WRuN in R3m / GGA-PBE / atomic volume: 12 Å^3/atom
AlB2-type zirconium boride in P6/mmm, under uniaxial strain of +1.6% in the [11-20] direction / GGA-PBE / atomic volume: 10 Å^3/atom [measured: unstrained ZrB2 (P6/mmm): volume = 10.18 Å³/atom (diffraction)]